[DFT-r2SCAN] HfZrSi4C6 (Cm, #8): volume = 12 Å³/atom
[MACE-MPA-0 (machine-learned potential)] Ti2Ta2Ru3Cu (R3m, #160): volume = 15 Å³/atom
[SevenNet-0 (machine-learned potential)] GeSeO (P31, #144): volume = 23 Å³/atom
[SevenNet-l3i5 (machine-learned potential)] AuCu3Sn4 (P-3m1, #164): volume = 20 Å³/atom
[DFT-PBEsol] CdPbHg2Zn2S6 (P1, #1): volume = 21 Å³/atom
[mBEEF] CaAl2Se2Te2 (Cccm): volume = 30 Å³/atom
[DFT-PBEsol] Ga3AlNP3 (Cm, #8): volume = 18 Å³/atom
[MACE-MPA-0 (machine-learned potential)] Be3HgMgZnTe6 (Cm, #8): volume = 28 Å³/atom
[DFT-r2SCAN] La10Ag8ZnCu (I4/mmm): volume = 27 Å³/atom
[PET-OMat-S (machine-learned potential)] V3Si5Ge (C2): volume = 13 Å³/atom
[PET-OMat-S+D3(BJ) (machine-learned potential)] wurtzite CdSe: volume = 29 Å³/atom; vs measured: volume 28.05 Å³/atom (diffraction)
[DFT-HSE06] Ba2MgS2I2 (I4/mmm, #139): volume = 32 Å³/atom
[DFT-PBEsol] Ga2Si2O7 (P21/c, #14): volume = 11 Å³/atom
[r2SCAN-L] delta-WN (P-6m2): volume = 10 Å³/atom; vs measured: volume 10.23 Å³/atom (diffraction)
[MACE-MPA-0 (machine-learned potential)] Co3PtPd2 (C2/m, #12): volume = 13 Å³/atom
[DFT-r2SCAN] BaCu2P4 (Fddd): volume = 21 Å³/atom